Calculated properties

At the r2SCAN meta-GGA level, Pd2Ni3In3 (space group P-62m) shows a cell volume per atom of 16.1 Å^3/atom.
At the Stillinger-Weber (force field) level, HgZn6Te7 (space group I-4m2) shows a cell volume per atom of 29.1 Å^3/atom.
According to PET-MAD-S 1.6 (machine-learned potential), BiAs3Te6 (space group P21/m) has a cell volume per atom of 34.1 Å^3/atom.
At the PET-OMAD-S (machine-learned potential) level, 1T-SnSe2 (space group P-3m1) shows a cell volume per atom of 26.0 Å^3/atom. As measured, it has a volume of 25.73 Å³/atom (diffraction).
According to HSE12s, Ag3VSSe3 (space group R3m) has a cell volume per atom of 30.3 Å^3/atom.
According to rSCAN, gallium(III) arsenate (space group P2_1/c) (on the lattice of ScAsO4) has an orientationally averaged effective hole mass (harmonic average) of 1.578 m₀.
According to DFT (PBEsol), PbMg2Cl6 (space group P-31m) has a cell volume per atom of 24.6 Å^3/atom.
At the HSE06+D3(BJ) level, NbSn2Se6 (space group C2/m) (at 1 GPa) shows an electronic density of states near the Fermi level (within about 0.2 eV) of 0.117 states/eV per atom.
At the optB88-vdW level, Ba3BiAs4 (space group Immm) (+0.75% uniaxial strain along [001]) shows a cell volume per atom of 35.0 Å^3/atom.
According to r2SCAN meta-GGA, InAl3NAs3 (space group Pmm2) has a formation enthalpy of -0.52 eV atom⁻¹.
According to DFT (PBEsol), Rh6CuNiAl4 (space group I4/mmm) (+2.4% biaxial strain in the (001) plane, other dimensions held) has a net magnetic moment μ of 0.13 μ_B/atom.
According to HSE06 hybrid DFT, Lu3Sc3P2As3Sb (space group Cm) has a computed VBM–CBM gap of 0.00 eV.
At the DFT-LDA level, VMo3SSe7 (space group Pm) shows a computed VBM–CBM gap of 0.00 eV.
At the r2SCAN meta-GGA level, Pd8Zn2Bi (space group C2/m) shows a cell volume per atom of 15.6 Å^3/atom.
At the r2SCAN meta-GGA level, TiZn2Al5 (space group C2/m) (-1% biaxial strain in the (010) plane) shows a d_max from Al to its first coordination shell of 3.063 Å and an out-of-plane strain normal to (010) of 0.579 %.
At the SevenNet-0 (machine-learned potential) level, ZrNbMn2 (space group P4/mmm) shows a lowest zone-center optical phonon frequency (negative if imaginary) of 90.09 cm⁻¹.
At the PET-OMat-S (machine-learned potential) level, ScBN2 (space group C2/m) (+1% uniaxial strain along [100]) shows an E_strain of 0.989 meV/atom and a uniaxial stress (tension positive) of 3.374 GPa.
According to PET-OMat-S (machine-learned potential), Mo2CrN (space group P6_3/mmc) has a cell volume per atom of 12.6 Å^3/atom.
At the r2SCAN meta-GGA level, Sc4Ag2NiAl (space group R-3m) shows a formation enthalpy of -0.37 eV atom⁻¹.
According to PET-MAD-S 1.6 (machine-learned potential), K2SiAs2 (space group Ibam) has a G_VRH of 12.77 GPa, a Young's modulus (Voigt–Reuss–Hill average) of 32.43 GPa, a Poisson's ratio (Voigt–Reuss–Hill average) of 0.270, a polycrystalline longitudinal sound velocity of 3.759 km/s, a shear sound speed (polycrystalline) of 2.111 km/s and a θ_D^el of 225.9 K.
According to PET-OMat-S (machine-learned potential), Pt4PdFe7 (space group P-1) has a G_VRH of 57.87 GPa, a Young's modulus (Voigt–Reuss–Hill average) of 154.6 GPa, a Poisson's ratio (Voigt–Reuss–Hill average) of 0.336, a polycrystalline longitudinal sound velocity of 4.251 km/s, a shear sound speed (polycrystalline) of 2.114 km/s and a θ_D^el of 295.5 K.
According to TM, C2HgN2Se2 (space group C2/m) has an electron effective mass m* of 0.67 m₀.
According to r2SCAN meta-GGA, PdPt5Ge3 (space group Amm2) has a formation enthalpy of -0.41 eV atom⁻¹.
According to WC, Al2SSe2 (space group Immm) has a formation enthalpy of -0.91 eV atom⁻¹.
At the rVV10 level, WTiMoS6 (space group P3m1) shows a formation enthalpy of -1.04 eV atom⁻¹.
At the MACE-MPA-0 (machine-learned potential) level, uranium diantimonide (space group P4/nmm) shows a G_VRH of 31.03 GPa, a Young's modulus (Voigt–Reuss–Hill average) of 81.99 GPa, a single-crystal elastic constant C11 of 121.3 GPa, a single-crystal elastic constant C12 of 82.76 GPa, a single-crystal elastic constant C13 of 41.26 GPa and a single-crystal elastic constant C33 of 120.8 GPa.
According to DFT (PBEsol), Ti2Cu3Ag3 (space group Pmm2) (-1.2% biaxial strain in the (001) plane) has an electronic density of states near the Fermi level (within about 0.2 eV) of 0.690 states/eV per atom, an E_strain of 3.694 meV/atom and a ⟨σ_∥⟩ (tension positive) of -2.946 GPa.
At the DFT (PBEsol) level, a nanosheet of GST-124 (-1% uniaxial strain along a shortest lattice vector) shows a computed VBM–CBM gap of 0.34 eV.
According to HSEsol, CoPd (space group Pnma) has an electronic density of states near the Fermi level (within about 0.2 eV) of 0.320 states/eV per atom, a spin polarization near the Fermi level of -44.94 % and a largest single-site spin moment (m_max) of 2.410 μ_B. When CoPd (alloy, Fm-3m) is measured, the ordered moment is 2 μB (for Co, neutron diffuse scattering).
At the HSE06 hybrid DFT level, MgLa2CoAu (space group P4/mmm) shows a computed VBM–CBM gap of 0.00 eV.
According to N12, coesite (silicon(IV) oxide) (space group C2/c) has an orientationally averaged effective hole mass (harmonic average) of 4.349 m₀.
At the vdW-DF-C09 level, Pb3AsO4F3 (space group P1) shows an electron effective mass m* of 1.28 m₀.